{"compound": "Li6 Mg1 Pb2", "space_group": "No. 164", "method": "r²SCAN", "formation energy [eV/atom]": -0.34}
{"compound": "Pt1 Y1", "space_group": "No. 63", "method": "r²SCAN", "formation energy [eV/atom]": -1.34, "experiment": "Pt1 Y1 (Pnma): formation enthalpy = -1.078 eV/atom (powder, direct synthesis calorimetry at 1473 K)"}
{"compound": "Nb5 Rh2 Ta4", "space_group": "No. 12", "method": "r²SCAN", "formation energy [eV/atom]": -0.23}
{"compound": "YNiB4", "space_group": "Cmmm", "method": "r²SCAN", "formation energy [eV/atom]": -0.57}
{"compound": "Ba2AgZn3In4", "space_group": "P-4m2", "method": "r²SCAN", "formation energy [eV/atom]": -0.38}
{"compound": "Ag2Au9Sb", "space_group": "P4/mmm", "method": "r²SCAN", "formation energy [eV/atom]": 0.00}
{"compound": "Au1 Cu1 S1 Se3", "space_group": "No. 11", "method": "r²SCAN", "formation energy [eV/atom]": -0.10}
{"compound": "TlZnInBr4", "space_group": "P21/m", "method": "r²SCAN+rVV10", "formation energy [eV/atom]": -0.92}
{"compound": "Co1 Mn1", "space_group": "No. 166", "method": "r²SCAN", "formation energy [eV/atom]": 0.08}
{"compound": "Ag2 Al1 Cu1 S4", "space_group": "No. 82", "method": "r²SCAN", "formation energy [eV/atom]": -0.47}
{"compound": "Sr2PtZn3Ge4", "space_group": "P-4m2", "method": "r²SCAN", "formation energy [eV/atom]": -0.49}
{"compound": "S6 Sn1 U2", "space_group": "No. 12", "method": "r²SCAN+rVV10", "formation energy [eV/atom]": -1.22}
{"compound": "Hf1 Pb1 Se4 Tl2", "space_group": "No. 15", "method": "r²SCAN+rVV10", "formation energy [eV/atom]": -0.95}
{"compound": "Cu4 Mg9 Y11", "space_group": "No. 65", "method": "r²SCAN", "formation energy [eV/atom]": -0.16}
{"compound": "Sc4ZnSnN2", "space_group": "P-6m2", "method": "r²SCAN", "formation energy [eV/atom]": -1.26}
{"compound": "Ga1 In2 O6 V1", "space_group": "No. 146", "method": "r²SCAN+U", "formation energy [eV/atom]": -2.10}
{"compound": "Pd(AsF6)Br", "space_group": "P1", "method": "r²SCAN+rVV10", "formation energy [eV/atom]": -1.75}
{"compound": "Cl8 H2 I1 Na1", "space_group": "No. 12", "method": "r²SCAN+rVV10", "formation energy [eV/atom]": -0.71}
{"compound": "In1 Mg2 Sn2 Sr1", "space_group": "No. 164", "method": "r²SCAN", "formation energy [eV/atom]": -0.36}
{"compound": "NaBaPO4", "space_group": "P3m1", "method": "r²SCAN", "formation energy [eV/atom]": -2.86}
{"compound": "C14H22O8P2S2", "space_group": "No. 2", "method": "r²SCAN+rVV10", "formation energy [eV/atom]": -0.52}
{"compound": "Li2Mg2NiIrSn2", "space_group": "P-4m2", "method": "r²SCAN", "formation energy [eV/atom]": -0.41}
{"compound": "Ra2AtBrF2", "space_group": "P4mm", "method": "r²SCAN+rVV10", "formation energy [eV/atom]": -3.20}
{"compound": "F5 K3 Np1 O2", "space_group": "No. 141", "method": "r²SCAN+U", "formation energy [eV/atom]": -3.16}